Calculated properties

Compound & Symmetry & Case & Method & Remark & Result & experimental value \\
\hline
SnPbGeSi & P-4m2 & 2 + 2 superlattice & SevenNet-0 (machine-learned potential) & - & average volume per atom 31 Å3/atom & - \\
TiS2 & - & sheet, two layers, turned 180°, S over Ti & SCAN & doubtful & ionization energy 6.0 eV & - \\
OsAsP & P2/m & 1 + 1 superlattice & r²SCAN & - & calculated energy gap 0.8 eV & - \\
Sc2GaN3 & Immm & - & GGA-PBE & - & average volume per atom 11 Å3/atom & - \\
Hf$_3$CN & R32 & - & GGA-PBE & - & average DOS within approximately ±0.4 eV of the Fermi level 0.553 states/eV per atom & - \\
MnSb & P63/mmc & - & GGA-PBEsol & - & average volume per atom 19 Å3/atom & volume 21.57 Å³/atom (diffraction) \\
CdBr2 & - & sheet, two layers, turned 180°, Br over a deeper Br & PBE+D3 & - & interlayer binding energy E$_b$ of the two sheets 0.184 J m-2 & - \\
PbTiN$_2$ & Ima2 & - & r²SCAN & - & formation energy per atom -0.8 eV/atom & - \\